Computed values

We ran DFT-r2SCAN on NbNi4IrCuTe2 (C2/m) and found that its mean atomic volume is 16 Å3/atom.
When HfNbSb (I4/mmm) is calculated with DFT-r2SCAN, the mean atomic volume is 21 Å3/atom.
We ran r2SCAN+rVV10 on SiCl2 (Pnma) and found that its mean atomic volume is 27 Å3/atom. When SiCl2 (C2/c) is measured, the volume is 30.35 Å³/atom (293 K, diffraction).
When Nb2F5 (Im-3m) is calculated with DFT-r2SCAN, the mean atomic volume is 13 Å3/atom. Measurements on Nb2F5 (Im-3m) find a volume of 13.08 Å³/atom (diffraction).
We ran HSE06+D3 on PtSnGe2As4 (I-42m) and found that its mean atomic volume is 23 Å3/atom.
When ordered In0.5Ga0.5N (P-42_1m) is calculated with DFT-r2SCAN, the mean atomic volume is 13 Å3/atom.
We ran DFT-HSE06 on La2HfTaO7F (P-1) and found that its mean atomic volume is 14 Å3/atom.
When Ti10O19 (C2/m) is calculated with DFT-r2SCAN, the mean atomic volume is 11 Å3/atom.
We ran r2SCAN+rVV10 on SnS (Pca2_1) and found that its mean atomic volume is 27 Å3/atom. Experimentally, SnS (Pnma) has a volume of 24.54 Å³/atom (diffraction).
When B2 MgRh is calculated with DFT-r2SCAN, the mean atomic volume is 15 Å3/atom. As measured, MgRh (Pm-3m) has a volume of 14.88 Å³/atom (diffraction).
We ran DFT-r2SCAN on TiO (R-3) and found that its mean atomic volume is 11 Å3/atom. When TiO (Fm-3m) is measured, the volume is 9.89 Å³/atom (diffraction).
We ran DFT-r2SCAN on Zn2Be2SeS3 (Pmn2_1) and found that its mean atomic volume is 18 Å3/atom.
We ran r2SCAN+rVV10 on CaMgSnS4 (P4122) and found that its mean atomic volume is 23 Å3/atom.
We ran DFT-r2SCAN on KScSe2 (R-3m) and found that its mean atomic volume is 26 Å3/atom.
When Pd3Tl3Bi4 (I-43d) is calculated with r2SCAN+rVV10, the mean atomic volume is 25 Å3/atom.
We ran DFT-r2SCAN on TlPaHf23Si7O64 (P1) and found that its mean atomic volume is 11 Å3/atom.